DFT results

According to MACE-MPA-0 (machine-learned potential), Ba₂InSbO₆ in P4/mmm has a ΔEf of -2.22 eV/atom.

At the HSE06 level, PbHfS₃ in R3̄ (+0.75% shear strain between [11-20] and [0001]) shows a calculated lowest direct band-gap energy E_dir of 2.492 eV, an E_strained − E_unstrained of 0.094 meV atom⁻¹ and a τ_shear of 0.158 GPa.

At the HSEsol level, Ta₃O₈ in Pmma shows a V/N of 13.2 Å^3/atom. As measured, it has a volume of 13.02 Å³/atom (diffraction).

At the MS0 level, SrMg₂Ir₄Si₄ in I4̄2m (at 7.5 GPa) shows a V/N of 17.0 Å^3/atom.

According to LDA, Nb2V2Pt in Pm (Pm order with 52% unlike pairs) (remark: doubtful: it includes the strain energy of another functional's geometry) has a ΔEf of -0.18 eV/atom.

At the PET-OMat-S (machine-learned potential) level, SbAl3N2P2 in P3m1 (remark: without LO-TO splitting) shows an ω_max(Γ) of 666 cm^-1.

At the PBEsol level, CoRu₂ in Cmcm (on the lattice of CoNi2) shows a mean nearest-neighbor separation of 2.417 Å and a mean bond length between the Ru site and its 12 nearest neighbours of 2.453 Å.

At the LDA level, FePtNi₂ in P4/mmm shows a magnetic moment of 1.14 μ_B/atom.

At the LDA level, CsK₂OCl in P4/mbm shows a V/N of 26.4 Å^3/atom.

At the SevenNet-0 (machine-learned potential) level, HfZrIr₂Co₂In₂ in P4̄m2 shows a frequency of the lowest Γ-point optical mode (negative values denote imaginary frequencies) of 39.07 cm^-1.

At the HSE06+D3 level, LaFCl₂ in P6₃/mmc (+1.6% biaxial strain in the (0001) plane, other dimensions held) shows a mean nearest-neighbor separation of 2.719 Å, a minimum first-shell distance around Cl of 3.000 Å and a distance from chlorine to the furthest atom in its first coordination sphere of 3.000 Å.

According to MACE-MPA-0 (machine-learned potential), PdNiSn in P4/nmm (remark: without LO-TO splitting) has an ω_max(Γ) of 229 cm^-1.